Simulation summary

At the DFT (PBEsol) level, WRu2Al6 in Fmmm shows an electronic density of states near the Fermi level (within about 0.2 eV) of 0.731 states/eV per atom.

At the hybrid DFT (HSE06) level, Pb3CdS2Se2 in R3m, #160 shows a formation enthalpy of -0.57 eV per atom.

According to DFT (LDA), Cu2MoBr6 in R-3, #148 has a net magnetic moment μ of 0.22 μ_B/atom.

At the B3LYP level, LiTlO in Pmmn, #59 shows a calculated electronic band gap of 1.80 eV.

According to DFT (PBEsol), Hf7AlC2N2 in Pmm2, #25 (+1.5% biaxial strain in the (001) plane) has an electronic density of states near the Fermi level (within about 0.4 eV) of 0.490 states/eV per atom, a strain energy of 8.631 meV per atom and a half-trace of the in-plane stress tensor (compression negative) of 5.957 GPa.

According to DFT (r2SCAN), SnSi4 in I41/amd (on the lattice of GeSi4) has a compression modulus of 122 GPa.

At the DFT (PBEsol) level, Mn3B4 in Immm, #71 (-1.6% biaxial strain in the (100) plane) shows a cell length a of 2.972 Å, a b-axis length of 2.892 Å, a lattice constant c of 12.43 Å, a density ρ of 6.468 g/cm3, a mean nearest-neighbour distance of 1.892 Å and a shortest B–neighbor distance in the first coordination shell of 1.684 Å. In the lab, Mn3B4 (Immm) shows a = 2.96, b = 3.032, c = 12.86 Å (diffraction, on the paper's own axes). In the lab, unstrained Mn3B4 (Immm) shows a density of 5.99 g/cm³ (X-ray density).

At the DFT (LDA) level, vanadium(IV) sulfide (VS2) in P6_3/mmc, #194 (on the lattice of NbS2) shows an electronic density of states near the Fermi level (within about 0.4 eV) of 0.711 states/eV per atom, a spin polarization around the Fermi energy of 5.66 % and a largest single-site spin moment (m_max) of 0.720 μB.

According to MACE-MPA-0 (machine-learned potential), Ca3Zn2Ga in P-3m1, #164 has a Hill shear modulus of 23.70 GPa, a VRH-averaged elastic modulus E of 56.53 GPa, an elastic stiffness constant C11 of 65.29 GPa, an elastic stiffness constant C12 of 15.33 GPa, an elastic stiffness constant C13 of 11.51 GPa and an elastic stiffness constant C33 of 68.72 GPa.

According to DFT (PBEsol), BeHg5Te6 in P3m1, #156 has a Hill shear modulus of 14.48 GPa, a VRH-averaged elastic modulus E of 39.09 GPa, an elastic stiffness constant C11 of 59.43 GPa, an elastic stiffness constant C12 of 34.95 GPa, an elastic stiffness constant C13 of 29.87 GPa and an elastic stiffness constant C33 of 85.00 GPa.

At the hybrid DFT (HSE06) level, Ti3Si in Fm-3m, #225 shows a volume of 15.4 Å3/atom.

According to DFT (r2SCAN), Cu5Fe in Cmmm, #65 (remark: doubtful: two programs disagree under PBEsol) has a density ρ of 8.861 g/cm3, a cell length a of 3.601 Å, a b-axis length of 10.98 Å and an average Cu-site bond length (12 nearest neighbors) of 2.545 Å.